Q: What does HSEsol give for tetragonal TlInTe$_2$?
A: The calculated least direct gap is 0.94 eV, the density is 7.47 g/cm³ and the energy above competing phases is -75 meV/atom.

Q: What does HSE06 give for Ag$_2$HgI$_4$ (silver mercury iodide) (space group I$\bar{4}$, no. 82)?
A: The calculated least direct gap is 2.22 eV.
Experimentally, Ag2HgI4 (I-4) has a band gap of 2.45 eV (nanostructure, diffuse reflectance).

Task: estimate the r2SCAN+rVV10 result for pavonite (AgBi$_3$S$_5$).
Answer: calculated least direct gap 0.73 eV
Measurements on it find a band gap of 0.6 eV (polycrystal, 295 K, diffuse reflectance absorption edge).

Task: estimate the HSE06 result for Cs3CdCl5 (space group I4/mcm).
Answer: calculated least direct gap 4.98 eV

Task: estimate the PBE result for LiH (lithium hydride) (space group P4$_2$/mnm, no. 136).
Answer: calculated least direct gap 3.69 eV

Q: What does r2SCAN+rVV10 give for LaAuO$_2$(SeO$_3$) (space group P$\bar{1}$, no. 2)?
A: The calculated least direct gap is 2.14 eV.

Task: estimate the HSE06 result for RbYS2 (space group P-6m2).
Answer: calculated least direct gap 4.10 eV and density 3.60 g/cm³

Task: estimate the HSE06 result for Ca$_2$P$_2$S$_6$ (space group P2$_1$/c, no. 14).
Answer: calculated least direct gap 4.26 eV

Task: estimate the PBE result for KMnCrCl6 (space group P312).
Answer: calculated least direct gap 1.91 eV

Task: estimate the r2SCAN0 result for CaGeF6 (space group Fm-3m).
Answer: calculated least direct gap 10.37 eV, density 2.90 g/cm³ and energy above competing phases -39 meV/atom

Q: What does r2SCAN give for Na$_2$UTiO$_6$ (sodium uranium titanium oxide) (space group R$\bar{3}$, no. 148)?
A: The calculated least direct gap is 2.28 eV.

Task: estimate the r2SCANh result for Lu$_3$TaO$_7$ (lutetium tantalum oxide) (space group R3m, no. 160).
Answer: calculated least direct gap 5.17 eV, density 7.91 g/cm³ and energy above competing phases 164 meV/atom

Q: What does r2SCAN give for AlRuO4 (space group P21/c)?
A: The calculated least direct gap is 0.58 eV.

Q: What does HSE06 give for NaBC$_2$O$_6$ (space group C2, no. 5)?
A: The calculated least direct gap is 8.12 eV, the density is 2.06 g/cm³ and the energy above competing phases is -13 meV/atom.

Q: What does HSE06 give for CaBiBr$_2$ (calcium bismuth bromide) (space group P$\bar{3}$m1, no. 164)?
A: The calculated least direct gap is 0.73 eV.

Q: What does r2SCANh give for Fr$_2$TiSi$_3$O$_9$ (space group P6$_3$/m, no. 176)?
A: The calculated least direct gap is 4.50 eV, the calculated band gap with spin-orbit coupling is 4.49 eV, the density is 5.40 g/cm³ and the energy above competing phases is -22 meV/atom.

Q: What does HSEsol give for Cs2AgIBr2 (space group Pnma)?
A: The calculated least direct gap is 3.79 eV, the calculated band gap with spin-orbit coupling is 3.56 eV, the density is 4.54 g/cm³ and the energy above competing phases is 16 meV/atom.
When it is measured, the band gap is 3.53 eV (powder, UV-vis absorption).

Task: estimate the PBE result for NaAlSiS$_4$ (space group I$\bar{4}$, no. 82).
Answer: calculated least direct gap 3.92 eV

Q: What does HSE06 give for Pb$_3$BeO$_4$ (lead beryllium oxide) (space group P6$_3$, no. 173)?
A: The calculated least direct gap is 3.70 eV, the density is 7.89 g/cm³ and the energy above competing phases is 22 meV/atom.

Q: What does HSE06 give for Rb2BaAs2 (space group P63/mmc)?
A: The calculated least direct gap is 0.97 eV, the density is 3.87 g/cm³ and the energy above competing phases is -8 meV/atom.

Task: estimate the HSE06 result for AgAu$_2$SI (space group P2$_1$, no. 4).
Answer: calculated least direct gap 1.91 eV

Task: estimate the HSE06 result for RbHSO$_4$ (space group P1, no. 1).
Answer: calculated least direct gap 7.41 eV

Q: What does HSE06 give for AgAl5S8 (space group F-43m)?
A: The calculated least direct gap is 2.40 eV.

Task: estimate the r2SCANh result for La$_4$AsP$_3$ (space group R$\bar{3}$m, no. 166).
Answer: calculated least direct gap 0.69 eV and density 5.29 g/cm³